First-principles data

rhombohedral FeGaCl6 in R3, isolated sheet, 1-layer
functional: DFT-LDA
remark: doubtful: the cells may be in different spin or electronic states, so their differences needn't come from the stated change
ionization potential: 7.08 eV

orthorhombic Sb2Se3 in Pnma, isolated sheet, 1-layer
functional: DFT-LDA
ionization potential: 5.41 eV
measured: Sb2Se3 (orthorhombic, Pbnm setting, Pnma): ionisation energy = 5.13 eV ((100) face, XPS valence band edge and secondary electron cut-off)

MgHf2O5 in Cmcm, (010) surface, 10.3 Å film
functional: LAK
ionization potential: 7.55 eV

rhombohedral InGaO3 in R-3, (10-11) facet, 8.6 Å thick film
functional: PBE+D3(BJ)
ionization potential: 6.16 eV